DFT results

## 2H-InAs, P = 2 GPa
PBE results
average volume per atom: 28.5 Å^3/atom
experimental value: InAs (F-43m) at ambient pressure: volume = 27.79 Å³/atom (diffraction)

## bcc Fe (Im$\bar{3}$m)
PBEsol results
average volume per atom: 10.8 Å^3/atom
experimental value: volume = 11.78 Å³/atom (diffraction)

## GaB$_3$N$_2$As$_2$ (R3m)
GFN1-xTB (tight binding) results
average volume per atom: 11.3 Å^3/atom

## Fe$_4$Co$_5$Pt (Cmmm), +1% [001] uniaxial strain
PBEsol results
average volume per atom: 11.5 Å^3/atom

## Al2SeS (P3m1), +0.8% biaxial strain in the (0001) plane
LDA results
average volume per atom: 22.5 Å^3/atom

## ScGaO3 (R3c)
PBE results
average volume per atom: 11.0 Å^3/atom

## BC$_2$As (Pmm2)
revPBE results
average volume per atom: 9.6 Å^3/atom

## Ba$_4$ZrSn$_3$O$_{12}$ (Im$\bar{3}$m)
rigid-ion Morse (force field) results
average volume per atom: 14.2 Å^3/atom

## KH$_2$PO$_3$S (Cm)
optB88-vdW results
average volume per atom: 13.9 Å^3/atom
experimental value: volume = 14.40 Å³/atom (293 K, diffraction)

## FeNiB$_2$ (I$\bar{4}$m2), under biaxial strain of -2.4% in the (001) plane
PET-OMat-S (machine-learned potential) results
average volume per atom: 7.8 Å^3/atom

## LiLaV2O7 (I-4m2), +2% uniaxial strain along [110]
PBEsol results
average volume per atom: 11.7 Å^3/atom

## PdAg3 (I4/mmm), +3% uniaxial strain along [001]
EAM (force field) results
average volume per atom: 16.5 Å^3/atom